Computed values

We ran hybrid DFT (HSE06) on Ti substituting for Zr in Zr2Ni2Au (P4/mbm) (1 in 12) and found that its substitution energy E_sub is 0.5 eV.

When Ir substituting for Zn in zinc aluminate spinel (on 1 of 8 sublattice sites) is calculated with DFT (r2SCAN), the total spin magnetic moment of the cell is 3 μ_B.

We ran N12 on Zr substituting for Nb in orthorhombic intermetallic TiTaNbMo₆ (Fmm2) (on 1 of 4 sublattice sites) and found that its density of states within about 0.4 eV of the Fermi energy is 0.774 states/eV per atom.

When a (100)-oriented tetragonal intermetallic Zr₂Rh₂Au surface (P4/mbm) (thickness t = 11.0 Å) is calculated with optB86b-vdW (remark: doubtful: the cells may differ in a second way, such as a distortion that only some of them made, so their differences needn't come from the stated change), the vacuum work function is 4.0 eV.

We ran r2SCAN+rVV10 on beta-lutetium pyrosilicate and found that its computed maximum gap around the Fermi energy is 5.234 eV and its computed gap between the highest occupied and lowest unoccupied levels is 5.234 eV. When it is measured, the optical gap is 7.15 eV (10 K, exciton peak in synchrotron VUV luminescence excitation).

When monoclinic intermetallic CoRh₂Pd₁₂ (C2/m) is calculated with PBEsol+DMFT, the largest screened d-shell local moment in the paramagnetic phase is 1.845 μ_B and the highest instantaneous on-site magnetic moment of the d electrons is 2.032 μ_B.

We ran DFT-PBEsol on the (11-20) surface of LaInAl (P-6m2) (7.1 Å film) and found that its specific surface energy is 1.1 J/m^2.

We ran PET-OMAD-S (machine-learned potential) on Nb2ZrVB3 (Cm) and found that its isotropic shear modulus μ (Hill approximation) is 106.0 GPa, its modulus of elasticity (Hill average) is 262.4 GPa, its maximum zone-centre vibrational frequency of the computational cell is 655.2 cm⁻¹, its formation energy referenced to the C2/m phases of Nb₂V₂B₃ and Nb₂Zr₂B₃ is 31.72 meV per atom, its Poisson's ratio from the Hill-averaged bulk and shear moduli is 0.238 and its vL (polycrystal) is 6.941 km s⁻¹.

When Nb3W5Mo8 (Cmmm) is calculated with DFT (r2SCAN), the density of states within about 0.4 eV of the Fermi energy is 0.470 states/eV per atom.

When Bi substituting for Nb in 1T-niobium ditelluride (11.1% Bi doping) is calculated with rVV10 (remark: doubtful: the cells may differ in a second way, such as a distortion that only some of them made, so their differences needn't come from the stated change), the density of states within about 0.4 eV of the Fermi energy is 0.560 states/eV per atom.

We ran MS-PBEl on cubic cobalt iron silicide (Co₂FeSi) (Pm3̄m) (remark: doubtful: it includes the strain energy of another functional's geometry) and found that its E_f is -0.4 eV atom⁻¹. In the lab, Co2FeSi (Fm-3m) shows a formation enthalpy of -154 kJ/mol (powder, 298 K, high-temperature direct synthesis calorimetry).

When Ni substituting for Pt in orthorhombic intermetallic Mg₅Rh₂Pt (Pbam) (on 1 of 4 sublattice sites) is calculated with MACE-MPA-0 (machine-learned potential), the substitution energy E_sub is 1.6 eV.

When triclinic nickel vanadium sulfide (NiV₂S₄) (P1̄) is calculated with DFT (r2SCAN), the density of states within about 0.4 eV of the Fermi energy is 0.664 states/eV per atom.

We ran hybrid DFT (HSE06) on the (100) surface of tetragonal cesium platinum hydride (Cs₂PtH₄) (P4₂/mnm) (thickness t = 6.1 Å) and found that its computed smallest valence-to-conduction band gap at the same k-point is 3.989 eV.

We ran DFT (LDA) on a film, in (111) orientation, of copper phosphide (Cu₂P) (roughly 12 Å in thickness, outermost Cu sites occupied by Au) (remark: doubtful) and found that its vacuum work function is 4.9 eV.

We ran mBEEF on Zn substituting for Pb in alpha-lead(IV) oxide (on 1 of 8 sublattice sites) (remark: doubtful: it includes the strain energy of another functional's geometry) and found that its substitution energy E_sub is 2.5 eV.